crystal, space group, system, lab value, theory, V/N [Å³ per atom]
trigonal ordered ZnS₀.₂₅Se₀.₇₅, P3m1, at p = 3 GPa, -, Stillinger-Weber (force field), 21.3
rhombohedral CuF₃, R3̄c, -2.4% (101̄0) biaxial strain, -, DFT-PBEsol, 11.6
BiSI, P3m1, -, BiSI (Pnma): volume = 29.62 Å³/atom (diffraction), rVV10, 33.3
tetragonal TiIrCu₂, P4/nmm, -, -, optPBE-vdW, 14.0
NiAs-type IrSn, -, +0.5% (112̄0) biaxial strain, unstrained IrSn (P63/mmc): volume = 19.05 Å³/atom (diffraction), MACE-MPA-0 (machine-learned potential), 20.0
trigonal BaZnPH, P3m1, -, -, DFT-PBEsol, 18.7
CaPb2F6, Immm, -, -, DFT-PBEsol, 15.8
Cu3Au-type PtNi₃, -, +0.5% (001) biaxial strain, -, DFT (r2SCAN), 11.9